| Compound | Space group | Functional | Result | experimental value |
|---|---|---|---|---|
| GaAgRb2Br6 | I4/m, #87 | r2SCAN+rVV10 | total magnetic moment per atom 0.00 μ_B/atom | - |
| Pd2SbTe | P-6m2 | r²SCAN | total magnetic moment per atom 0.00 μ_B/atom | - |
| NaAgF2 | P63/mmc | r2SCAN+U | formation energy from the elements -2.04 eV/atom | - |
| SnCuMg | Pnma, #62 | r²SCAN | cell volume per atom 18.9 Å³/atom | SnCuMg (F-43m): volume = 20.09 Å³/atom (diffraction) |
| GdBN2 | R-3m | GGA-PBE | total magnetic moment per atom 0.00 μ_B/atom | - |
| Al2La2Sr3O9 | I4/mmm, #139 | r²SCAN | atomization energy per atom 6.25 eV/atom | - |
| Pt3Tl2O4 | I4/mmm, #139 | rev-vdW-DF2 | formation energy from the elements -0.20 eV/atom | - |
| V2MgF6 | P21, #4 | r2SCAN+U | total magnetic moment per atom 0.00 μ_B/atom | - |
| EuTa4N5 | P63/mmc | r²SCAN | volumetric mass density 13.74 g/cc; energy relative to competing phases 82 meV/atom; atomization energy per atom 7.09 eV/atom; N(E_F) 0.23 per eV per atom | - |
| CaPbTi2O6 | I4mm | r²SCAN | formation energy from the elements -2.96 eV/atom | - |
| ZnNi3N | Pm-3m, #221 | r²SCAN | total magnetic moment per atom 0.00 μ_B/atom | - |
| La2NI | P63/mmc, #194 | r2SCAN+rVV10 | cell volume per atom 25.1 Å³/atom | - |